Simulation summary

AlVO4 (space group C2/m) by AM05 -> cell volume per atom 10.7 A^3/atom
In2C3N6 (space group R32) by r2SCAN+SOC -> cell volume per atom 14.4 A^3/atom
Mg4Cd2TeSe5 (space group P1), ε_[001] = -2%, uniaxial by MACE-MPA-0 (machine-learned potential) -> cell volume per atom 29.0 A^3/atom
In3GaSe2S2 (space group Cm) by HSE06+D3(BJ) -> cell volume per atom 23.1 A^3/atom
Li2InBS4 (space group I-4) by MACE-MPA-0+D3(BJ) (machine-learned potential) -> cell volume per atom 18.4 A^3/atom
ordered Ga0.2Al0.8As (space group I-4m2) by GGA-PBEsol -> cell volume per atom 22.9 A^3/atom
Ca2Pd2Zn (space group C2/m) by r²SCAN -> cell volume per atom 21.2 A^3/atom
In2Ga3PAs4 (space group R3m) by r²SCAN -> cell volume per atom 24.5 A^3/atom
ordered Hg0.75Zn0.25S (space group P-43m) by MS1 -> cell volume per atom 24.5 A^3/atom
Mg2GaSi (space group Amm2), ε_[100] = -0.75%, uniaxial by SevenNet-l3i5 (machine-learned potential) -> cell volume per atom 19.6 A^3/atom
CsRb2InBr2Cl2 (space group P2/m) by GGA-PBEsol -> cell volume per atom 38.1 A^3/atom
Pd6Cu2AgZn3 (space group P-1) by GGA-PBEsol -> cell volume per atom 13.9 A^3/atom
ordered In0.5Al0.5Sb (space group P-4m2), -1% equibiaxial strain in (001) by r²SCAN -> cell volume per atom 31.9 A^3/atom
BiSb5As3Se3 (space group Cm) by GGA-PBEsol -> cell volume per atom 25.0 A^3/atom
Ti4IrAu (space group P4/mmm) by r²SCAN -> cell volume per atom 16.2 A^3/atom
K3SbSe3 (space group R3m) by SevenNet-0 (machine-learned potential) -> cell volume per atom 35.3 A^3/atom; vs experiment: K3SbSe3 (P213): volume 33.51 Å³/atom (diffraction)
W3N (space group P6322) by HSEsol -> cell volume per atom 12.9 A^3/atom
MgZrCo (space group Cmcm) by vdW-DF3-opt1 -> cell volume per atom 18.0 A^3/atom
Co3Cu (space group I4/mmm) by HSE03 -> cell volume per atom 11.8 A^3/atom
Hg3S2Se (space group Cmc2_1) by GGA-PBEsol -> cell volume per atom 26.5 A^3/atom
ScIn2AlN4 (space group I-4) by LDA -> cell volume per atom 13.3 A^3/atom
Ag2SnSTe2 (space group P3m1) by optB88-vdW -> cell volume per atom 24.8 A^3/atom
TaReS3Te (space group P3m1) by LDA -> cell volume per atom 18.4 A^3/atom
SrNiRuGe2 (space group I-4m2) by r2SCAN+rVV10 -> cell volume per atom 18.3 A^3/atom